GeSe (germanium selenide), nanosheet, +3% biaxial strain in its plane | GGA-PBEsol (remark: without LO-TO splitting) | highest phonon wavenumber at q = 0 (without LO–TO splitting): 242 cm^-1
WAsBi [Pmn21] | PET-OMAD-S (machine-learned potential) (remark: without LO-TO splitting) | highest phonon wavenumber at q = 0 (without LO–TO splitting): 269 cm^-1
SnSi₃O₈ [R3m] | rigid-ion Morse (force field) (remark: without LO-TO splitting) | highest phonon wavenumber at q = 0 (without LO–TO splitting): 1134 cm^-1
TiCdCl₆, nanosheet, +2.4% biaxial strain in its plane | PET-OMat-S (machine-learned potential) (remark: without LO-TO splitting) | highest phonon wavenumber at q = 0 (without LO–TO splitting): 340 cm^-1
Al₂CuRh [P4/mmm] | GGA-PBE (remark: without LO-TO splitting) | highest phonon wavenumber at q = 0 (without LO–TO splitting): 353 cm^-1
ZrHfS₃Se [P3m1] | PBE+D3(BJ) (remark: without LO-TO splitting) | highest phonon wavenumber at q = 0 (without LO–TO splitting): 331 cm^-1
SnBiAg₂ [P6̄m2] | PET-MAD-S 1.6 (machine-learned potential) (remark: without LO-TO splitting) | highest phonon wavenumber at q = 0 (without LO–TO splitting): 128 cm^-1
Cu₅Tl₃O₄ [Cm] | MACE-MPA-0 (machine-learned potential) (remark: without LO-TO splitting) | highest phonon wavenumber at q = 0 (without LO–TO splitting): 595 cm^-1
O3-ScNaO₂, -2.4% uniaxial strain along [0001] | PET-MAD-S 1.6+D3(BJ) (machine-learned potential) (remark: without LO-TO splitting) | highest phonon wavenumber at q = 0 (without LO–TO splitting): 547 cm^-1
Al₄PAs₃ [P3m1] | LDA (remark: without LO-TO splitting) | highest phonon wavenumber at q = 0 (without LO–TO splitting): 437 cm^-1
WZ indium arsenide, -4.5% biaxial strain in the (0001) plane, other dimensions held | GGA-PBE (remark: without LO-TO splitting) | highest phonon wavenumber at q = 0 (without LO–TO splitting): 226 cm^-1; vs experimental value: InAs (P63mc): highest zone-centre phonon = 217.2 cm⁻¹ (nanostructure, 78 K, Raman scattering)
CoAgC2 [Amm2] | MACE-MPA-0 (machine-learned potential) (remark: without LO-TO splitting) | highest phonon wavenumber at q = 0 (without LO–TO splitting): 823 cm^-1
In₄CdAs₄O [R3m] | GGA-PBE (remark: without LO-TO splitting) | highest phonon wavenumber at q = 0 (without LO–TO splitting): 479 cm^-1
RuGe [Pm3̄m] | r²SCAN (remark: without LO-TO splitting) | highest phonon wavenumber at q = 0 (without LO–TO splitting): 163 cm^-1
K₂GeF₆ (potassium hexafluorogermanate) [P3̄m1] | GGA-PBEsol (remark: without LO-TO splitting) | highest phonon wavenumber at q = 0 (without LO–TO splitting): 582 cm^-1; vs experimental value: highest zone-centre phonon = 630 cm⁻¹ (powder, Raman)
YInN2 [R-3m] | PET-OMAD-S+D3(BJ) (machine-learned potential) (remark: without LO-TO splitting) | highest phonon wavenumber at q = 0 (without LO–TO splitting): 565 cm^-1
Al₁₁Ta₂Ti₃ [P4mm] | EAM (force field) (remark: without LO-TO splitting) | highest phonon wavenumber at q = 0 (without LO–TO splitting): 295 cm^-1
Sn₂KRbO₃ [R3̄m] | GGA-PBE (remark: without LO-TO splitting) | highest phonon wavenumber at q = 0 (without LO–TO splitting): 614 cm^-1
B2 PdBe | PET-OMat-S (machine-learned potential) (remark: without LO-TO splitting) | highest phonon wavenumber at q = 0 (without LO–TO splitting): 361 cm^-1
KCsS [F4̄3m] | GGA-PBEsol (remark: without LO-TO splitting) | highest phonon wavenumber at q = 0 (without LO–TO splitting): 144 cm^-1
hexagonal LaBr3 [P63/m] | GGA-PBEsol (remark: without LO-TO splitting) | highest phonon wavenumber at q = 0 (without LO–TO splitting): 156 cm^-1
GaBNAs [R3m] | GGA-PBEsol (remark: without LO-TO splitting) | highest phonon wavenumber at q = 0 (without LO–TO splitting): 906 cm^-1
LaMg₄RbAs₄ [P2/m] | MACE-MPA-0 (machine-learned potential) (remark: without LO-TO splitting) | highest phonon wavenumber at q = 0 (without LO–TO splitting): 261 cm^-1
Mg₂HgSe₃ [P3̄m1] | RPBE (remark: without LO-TO splitting) | highest phonon wavenumber at q = 0 (without LO–TO splitting): 305 cm^-1
MgZn3O4 [I-42m], +1.5% biaxial strain in the (100) plane | GGA-PBE (remark: without LO-TO splitting) | highest phonon wavenumber at q = 0 (without LO–TO splitting): 511 cm^-1
GaInAsSb [Pmm2] | PET-OMat-S (machine-learned potential) (remark: without LO-TO splitting) | highest phonon wavenumber at q = 0 (without LO–TO splitting): 210 cm^-1
cubic NaTaO3 [Pm-3m], +1% biaxial strain in the (001) plane | SevenNet-0 (machine-learned potential) (remark: without LO-TO splitting) | highest phonon wavenumber at q = 0 (without LO–TO splitting): 551 cm^-1
HfZr3N4 [Cmmm] | MACE-MPA-0 (machine-learned potential) (remark: without LO-TO splitting) | highest phonon wavenumber at q = 0 (without LO–TO splitting): 490 cm^-1
Sn2CdSeTe2 [P3m1], on the lattice of Sn2GeSeTe2 | GGA-PBE (remark: without LO-TO splitting) | highest phonon wavenumber at q = 0 (without LO–TO splitting): 138 cm^-1
TaNbN2 [P321] | SevenNet-l3i5 (machine-learned potential) (remark: without LO-TO splitting) | highest phonon wavenumber at q = 0 (without LO–TO splitting): 656 cm^-1
SbI₃ (antimony triiodide), nanosheet | LDA (remark: without LO-TO splitting) | highest phonon wavenumber at q = 0 (without LO–TO splitting): 186 cm^-1
MgW [Cmmm], +0.75% biaxial strain in the (001) plane | PET-OMAD-S (machine-learned potential) (remark: without LO-TO splitting) | highest phonon wavenumber at q = 0 (without LO–TO splitting): 286 cm^-1